Calculated properties

At the r2SCAN meta-GGA level, scandium lutetium aluminum oxide (ScLuAl2O6) [#14] (at 9 GPa) shows a longest distance from Al to its first shell of neighbours of 1.879 Å and a change in volume of -6.120 %.

At the r2SCAN meta-GGA level, rock salt CdTe [#225] shows an elastic constant C44 of 19.35 GPa, a Poisson's ratio (Hill average) of 0.317, a longitudinal speed of sound in a polycrystal of 3.427 km/s, a transverse speed of sound in a polycrystal of 1.773 km/s and an elastic Debye temperature of 194.3 K. Experiment gives CdTe (F-43m) a Poisson's ratio of 0.4. Experiment gives CdTe (zinc blende, F-43m) a Debye temperature of 163 K (from elastic constants). Experiment gives CdTe (zincblende, F-43m) a longitudinal speed of sound of 3.4 km/s (300 K) and a transverse speed of sound of 1.7 km/s (300 K).

According to HSE06 hybrid DFT, CdZnO2 [P-4m2] (on the lattice of MgZnO2) has a computed smallest direct gap of 1.579 eV.

According to SevenNet-0 (machine-learned potential), ordered Mg0.25Zn0.75O [#6] has an energy relative to the Pmn21 order of -0.607 meV/atom.

According to DFT (PBE), SrBeTiPb2 intermetallic [#129] (+0.75% biaxial strain in the (001) plane) has a volume of 25.2 Å³/atom.

According to r2SCAN meta-GGA, Ta3CS2 [#38] has a density of states within about 0.4 eV of the Fermi level of 0.449 states/eV per atom.

According to DFT (PBE), CdPbSeTe [#156] (on the lattice of CdHgSeTe) has a density of states at the Fermi level of 0.048 states/eV per atom.

According to DFT (PBEsol), a sheet of SnGeS2 (on the lattice of SnGeSe2) (remark: doubtful) has an ionization potential of 4.91 eV.

At the r2SCAN meta-GGA level, a sheet of WSeTe (+3% biaxial strain in its plane) shows a lowest optical phonon at the zone centre (negative if imaginary) of 138.1 cm⁻¹.

At the r2SCAN meta-GGA level, defect chalcopyrite CdGa2Se4 [I-4] (-0.75% biaxial strain in the (110) plane) shows a volume of 25.8 Å³/atom. When unstrained CdGa2Se4 (I-4) is measured, the volume is 25.28 Å³/atom (diffraction).

According to MACE-MPA-0 (machine-learned potential), PtNiGeSi [Pmn21] has a bulk modulus of 145 GPa.

At the DFT (PBE) level, KAuSeO6 [#149] shows a shear modulus (Hill average) of 26.50 GPa, a Young's modulus (Hill average) of 68.23 GPa, an elastic constant C11 of 160.6 GPa, an elastic constant C12 of 70.96 GPa and an elastic constant C13 of 18.88 GPa.